Volume: calculated and measured

arcanite (K2SO4). Calculations give 15.91 Å³/atom with HSE06, 16.41 Å³/atom with GGA-PBE and 15.36 Å³/atom with GGA-PBEsol. Experiment gives 15.52 Å³/atom (296 K, diffraction) and 15.17 Å³/atom (15 K, diffraction).

beta-W-type Nb3In. Calculations give 18.78 Å³/atom with GGA-PBE, 18.18 Å³/atom with GGA-PBEsol and 18.68 Å³/atom with r²SCAN. In the lab it is 18.64 Å³/atom (diffraction).

Mn(C4H4N2)2(SeCN)2 (C2/m). Calculations give 12.43 Å³/atom with r2SCAN+rVV10. Experiment gives 13.11 Å³/atom (293 K, diffraction).

Rb2PbCl6 (Fm-3m). Calculations give 30.11 Å³/atom with r²SCAN, 26.76 Å³/atom with LDA and 30.24 Å³/atom with PET-MAD-S 1.6 (machine-learned potential). Experiment gives 29.43 Å³/atom (diffraction).

CaMgSi2O6 (C2/c). Calculations give 12.49 Å³/atom with r²SCAN. Measurements give 10.98 Å³/atom (diffraction), 10.97 Å³/atom (diffraction) and 10.98 Å³/atom (diffraction).

full-Heusler Co2CrGa. Calculations give 11.41 Å³/atom with r²SCAN, 11.22 Å³/atom with GGA-PBEsol and 11.71 Å³/atom with GGA-PBE. Measurements give 12.23 Å³/atom (diffraction).

Na3Cu(NO3)(P2O7)·3H2O (P21/m). Calculations give 10.79 Å³/atom with r2SCAN+U and 10.78 Å³/atom with r²SCAN. Experiment gives 10.88 Å³/atom (150 K, diffraction).

eitelite Na2Mg(CO3)2. Calculations give 10.45 Å³/atom with GGA-PBEsol, 10.86 Å³/atom with GGA-PBE and 10.52 Å³/atom with HSE06. In the lab it is 10.54 Å³/atom (diffraction) and 10.52 Å³/atom (diffraction).